Calculated properties

Ba₄Ta₂O₉ (#174)
functional: HSE06
calculated minimum vertical gap between the valence and conduction bands: 5.19 eV
D_calc: 6.72 g cm⁻³
energy relative to competing phases: 19 meV/atom

SnS (Pnma)
functional: HSE06+D3
calculated minimum vertical gap between the valence and conduction bands: 1.21 eV
D_calc: 5.43 g cm⁻³
energy relative to competing phases: -101 meV/atom
experiment: smallest direct gap 1.3 eV (orthorhombic), density 5.08 g/cm³ (orthorhombic)

C₂O₂N₂Br₂ (#19)
functional: HSE06
calculated minimum vertical gap between the valence and conduction bands: 4.14 eV

ZnInAsTe (Pmn21)
functional: HSE06
calculated minimum vertical gap between the valence and conduction bands: 1.24 eV
calculated Eg^SOC: 1.03 eV

CaGaO(BO₃) (#37)
functional: HSE06
calculated minimum vertical gap between the valence and conduction bands: 5.93 eV

MgSb2O6 (P-31m)
functional: HSE06
calculated minimum vertical gap between the valence and conduction bands: 4.31 eV
experiment: MgSb2O6 (P42/mnm): optical gap 4.05 eV (the middle of three measurements from 3.86 to 4.3 eV, at an unstated temperature)

olivine LiMnPO₄
functional: r2SCAN+U
calculated minimum vertical gap between the valence and conduction bands: 4.47 eV

BiInO₃ (#33)
functional: HSE06
calculated minimum vertical gap between the valence and conduction bands: 4.31 eV

K₂B₂Se₇ (#15)
functional: HSE06
calculated minimum vertical gap between the valence and conduction bands: 2.85 eV
calculated Eg^SOC: 2.70 eV

Ag₂CrF₈ (#14)
functional: HSE06
calculated minimum vertical gap between the valence and conduction bands: 2.61 eV

Sc₃Cu₃Sb₄ (#220)
functional: HSE06
calculated minimum vertical gap between the valence and conduction bands: 0.64 eV
calculated Eg^SOC: 0.45 eV

orthorhombic MgSiN₂ (#33)
functional: HSE06
calculated minimum vertical gap between the valence and conduction bands: 6.00 eV
D_calc: 3.16 g cm⁻³
energy relative to competing phases: -215 meV/atom
experiment: density 3.12 g/cm³ (X-ray density, X-ray powder diffraction); MgSiN2 (Pna21): smallest direct gap 6.35 eV (film, optical transmittance)